Calculated properties

| Compound | Symmetry | System | Theory | Remark | Result | measured |
|---|---|---|---|---|---|---|
| CdAl2SnO6 | P-6m2 | - | SCAN | doubtful: it includes the strain energy of another functional's geometry | E_form -1.82 eV atom⁻¹ | - |
| Os | P63/mmc | at 4 GPa | CHGNet 0.3.0 (machine-learned potential) | - | average volume per atom 14.2 Å3/atom | Os (P63/mmc) at ambient pressure: volume = 13.98 Å³/atom (diffraction) |
| ZrSnSe3Te | - | sheet, -1.5% biaxial strain in its plane | PBEsol | - | DOS within ~0.2 eV of EF 0.170 states/eV per atom; E_strain 4.528 meV/atom; mean normal membrane stress (tension positive) -1.131 N/m | - |
| ThFe2 | Fd-3m, No. 227 | 9 GPa | LDA | - | calculated band-gap energy 0.00 eV | - |
| wurtzite cadmium selenide | P63mc, No. 186 | -3% strain applied along the [0001] axis | PBEsol | - | calculated Eg^dir 0.542 eV | unstrained CdSe (hexagonal, P63mc): band gap = 1.74 eV |
| BaSrTi2O6 (BST50) | P4/mmm, No. 123 | - | PBE | - | a-axis length 5.643 Å; cell parameter along the c axis 3.984 Å; ρ 5.455 g cm⁻³; average nearest-neighbor distance 2.157 Å | - |
| SnSe (tin monoselenide) | - | 2D sheet | HSEsol | - | calculated Eg^dir 3.107 eV | - |
| HfNb2VC4 | R3m | - | r²SCAN | - | average volume per atom 11.0 Å3/atom | - |